Calculated properties

cubic NiZrF6 (space group Fm-3m) by PBE0-1/3 (remark: without LO-TO splitting) => highest Γ-point phonon frequency 678 cm-1
monoclinic MgPb2I6 (space group C2/m) by PET-MAD-S 1.6+D3(BJ) (machine-learned potential) (remark: without LO-TO splitting) => highest Γ-point phonon frequency 201 cm-1
PNO2F6 (space group Cmmm), at 1 GPa by PBEsol+D3 (remark: doubtful: it relaxed to a cell whose proportions differ from the given one's by over 8%; without LO-TO splitting) => highest Γ-point phonon frequency 2369 cm-1
CrB-type ScSi, -1% uniaxial strain along [010] by HISS (remark: without LO-TO splitting) => highest Γ-point phonon frequency 415 cm-1
monoclinic Co3NCl2I (space group Pm) by rVV10 (remark: doubtful; without LO-TO splitting) => highest Γ-point phonon frequency 628 cm-1
rhombohedral SrBi2S4 (space group R-3m) by r²SCAN+rVV10 (remark: without LO-TO splitting) => highest Γ-point phonon frequency 270 cm-1
orthorhombic Tl2H2I3Br (space group Fmm2), +1% biaxial strain in the (001) plane by PET-MAD-S 1.6 (machine-learned potential) (remark: without LO-TO splitting) => highest Γ-point phonon frequency 1307 cm-1
hexagonal GeSb4Te7 (space group P-3m1), +0.8% uniaxial strain along [1-100] by LDA (remark: without LO-TO splitting) => highest Γ-point phonon frequency 171 cm-1
trigonal TiHf2O6 (space group P-31m) by SevenNet-0 (machine-learned potential) (remark: without LO-TO splitting) => highest Γ-point phonon frequency 682 cm-1
tetragonal CuO (space group P42/mmc) by LDA+U (remark: without LO-TO splitting) => highest Γ-point phonon frequency 555 cm-1 [lab value: CuO (monoclinic tenorite, C2/c): highest zone-centre phonon 633.5 cm⁻¹ (powder, in situ Raman)]
HfVGa (space group Imma) by PET-MAD-S 1.6 (machine-learned potential) (remark: without LO-TO splitting) => highest Γ-point phonon frequency 304 cm-1
trigonal AuInSb (space group P3m1) by PBEsol (remark: without LO-TO splitting) => highest Γ-point phonon frequency 125 cm-1
rhombohedral ordered GaP0.6Sb0.4 (space group R3m), +2% biaxial strain in the (11-20) plane by PET-OMat-S (machine-learned potential) (remark: without LO-TO splitting) => highest Γ-point phonon frequency 333 cm-1
Ti3Cu (space group Pm-3n), on the lattice of Ti3Au by HSE06 (remark: without LO-TO splitting) => highest Γ-point phonon frequency 299 cm-1
rhombohedral SrIn2P2 (space group R-3m) by PBEsol+D3(BJ) (remark: without LO-TO splitting) => highest Γ-point phonon frequency 284 cm-1
Rh2CuAl (space group Fm-3m) by PBEsol (remark: without LO-TO splitting) => highest Γ-point phonon frequency 308 cm-1
trigonal Hf2TaSe3Te3 (space group P3m1) by r²SCAN+D3(BJ) (remark: without LO-TO splitting) => highest Γ-point phonon frequency 228 cm-1
Al5P4As (space group I-4) by PET-OMat-S (machine-learned potential) (remark: without LO-TO splitting) => highest Γ-point phonon frequency 423 cm-1
antiperovskite Y3AlC by PBEsol (remark: without LO-TO splitting) => highest Γ-point phonon frequency 313 cm-1
NiGeO3 (space group R-3) by PBEsol (remark: without LO-TO splitting) => highest Γ-point phonon frequency 648 cm-1
Pd3Ag3Sn2 (space group P-6m2) by SevenNet-l3i5 (machine-learned potential) (remark: without LO-TO splitting) => highest Γ-point phonon frequency 170 cm-1
Y2PtZn (space group Amm2) by PET-OMAD-S (machine-learned potential) (remark: without LO-TO splitting) => highest Γ-point phonon frequency 186 cm-1
triclinic K4NiP2S8 (space group P-1) by PBEsol (remark: without LO-TO splitting) => highest Γ-point phonon frequency 583 cm-1
trigonal MoRuIrO6 (space group P3m1), -0.5% biaxial strain in the (0001) plane by PBEsol (remark: without LO-TO splitting) => highest Γ-point phonon frequency 600 cm-1
ZrZnAl2 (space group P4/mmm) by HSE06 (remark: without LO-TO splitting) => highest Γ-point phonon frequency 327 cm-1
rhombohedral NaYIn2Cl6 (space group R3), on the lattice of NaScIn2Cl6 by r2SCAN (remark: without LO-TO splitting) => highest Γ-point phonon frequency 295 cm-1
ilmenite-type MgGeO3 (space group R-3), -3% biaxial strain in the (10-10) plane by MACE-MPA-0+D3(BJ) (machine-learned potential) (remark: without LO-TO splitting) => highest Γ-point phonon frequency 728 cm-1 [lab value: unstrained MgGeO3 (R-3): highest zone-centre phonon 722 cm⁻¹ (powder, Raman and infrared spectroscopy)]
AgNaSn2I6 (space group R3) by HSE06 (remark: without LO-TO splitting) => highest Γ-point phonon frequency 142 cm-1
tetragonal Rb2GeF2Cl4 (space group I4/mmm) by r²SCAN+D3(BJ)-ATM (remark: without LO-TO splitting) => highest Γ-point phonon frequency 606 cm-1
monoclinic MoP2 (space group C2/m) by PBEsol (remark: without LO-TO splitting) => highest Γ-point phonon frequency 478 cm-1
LaPdGe (space group I41md) by r2SCAN (remark: without LO-TO splitting) => highest Γ-point phonon frequency 225 cm-1
cubic Li2ZnSi (space group F-43m) by PET-OMat-S (machine-learned potential) (remark: without LO-TO splitting) => highest Γ-point phonon frequency 393 cm-1